Calculated properties

With HSE06, we obtain for rhombohedral Nb2GaC (R-3m) a volume per atom of 14.5 Å³/atom.
With SevenNet-0 (machine-learned potential), we obtain for hexagonal Sc3O (P63/mcm) (remark: without LO-TO splitting) a highest optical phonon frequency at Γ of 480 cm-1.
With GGA-PBEsol, we obtain for tetragonal SrHg2Ga2 (P4/nmm) (biaxial ε_∥ = +1%, (110) plane) an energy relative to the unstrained structure of 1.369 meV per atom and a half-trace of the in-plane stress tensor (compression negative) of 0.999 GPa.
Calculations on stannite Cu2ZnGeSe4 (biaxial ε_∥ = +1%, (100) plane) with SevenNet-0+D3(BJ) (machine-learned potential) yield an energy relative to the unstrained structure of 0.621 meV per atom and a half-trace of the in-plane stress tensor (compression negative) of 0.461 GPa.
Calculations on rhombohedral Mg7S5Se2 (R-3m) with PET-OMat-S (machine-learned potential) yield a K_0 of 70 GPa.
Calculations on tetragonal ordered Hf0.5Ti1.5P (I4mm) with r²SCAN yield a density of states within about 0.2 eV of the Fermi energy of 0.502 states/eV per atom, an isotropic shear modulus μ (Hill approximation) of 89.19 GPa, a Hill-averaged Young's modulus of 226.1 GPa, an elastic stiffness constant C11 of 241.8 GPa, an elastic stiffness constant C12 of 132.8 GPa and an elastic stiffness constant C13 of 97.04 GPa.
Calculations on hexagonal Ca4PdCuZn2 (P-6m2) with HSE06+D3(BJ) yield a computed VBM–CBM gap of 0.00 eV.
Calculations on C6H11NO5 (P1) (+0.5% uniaxial strain along [010]) with r2SCAN+D3(BJ) yield a lattice constant a of 5.382 Å, a lattice parameter b of 5.818 Å, a c of 6.499 Å, a calculated density of 1.612 g/cm3, an average distance from each atom to its closest neighbor of 1.078 Å and a shortest N–neighbor distance in the first coordination shell of 1.036 Å.
With rev-vdW-DF2, we obtain for orthorhombic PbSiO3 (Pmmn) (cell parameters taken from PbCO3) a threshold energy for strong absorption (10 per micrometer) of 3.750 eV, a 589 nm reflectivity of 17.37 %, a refractive index at 589 nm of 2.429, an extinction coefficient k at 589 nm of 0.000, a refractive index at 193 nm of 2.356 and an extinction coefficient k at 193 nm of 1.349. In experiments on unstrained PbSiO3 (monoclinic), the refractive index is 1.961 (at 589 nm, single value).
Calculations on C10H10Cl2HgN6O2 (P-1) (at 1.5 GPa) with PET-OMAD-S+D3(BJ) (machine-learned potential) yield a volume per atom of 9.7 Å³/atom. Experimentally, C10H10Cl2HgN6O2 (P-1) at ambient pressure has a volume of 11.54 Å³/atom (298 K, diffraction).
Calculations on CuCdGe2As4 (I-4) (+2.4% biaxial strain in the (001) plane) with r²SCAN (remark: doubtful: the average over energy may be far from the value at the Fermi level itself, and can even change the other way) yield a density of states within about 0.2 eV of the Fermi energy of 0.474 states/eV per atom.
With r²SCAN, we obtain for triclinic MgIn7La4Pt2Li2 (P1) (biaxial ε_∥ = -0.5%, (001) plane) a density of states within about 0.4 eV of the Fermi energy of 0.591 states/eV per atom, an energy relative to the unstrained structure of 0.376 meV per atom and a half-trace of the in-plane stress tensor (compression negative) of -0.521 GPa.
With PBEsol+SOC, we obtain for tetragonal Sr2CrTaO6 (P4/mbm) (FM) a net magnetic moment μ of 0.29 μB per atom.
Calculations on trigonal Ti3MoAl2 (P-3m1) (uniaxially strained by +1.5% along [0001]) with GGA-PBEsol yield a volume per atom of 15.8 Å³/atom.
Calculations on orthorhombic Mg2SnSe4 (Cmc21) with MACE-MPA-0 (machine-learned potential) yield a softest optical mode frequency at q = 0 (negative if unstable) of 23.51 cm-1.
Calculations on trigonal Ir2CoPdSi2 (P3m1) (-3% (0001) biaxial strain, out-of-plane dimension fixed) with r2SCAN+rVV10 yield a computed VBM–CBM gap of 0.00 eV.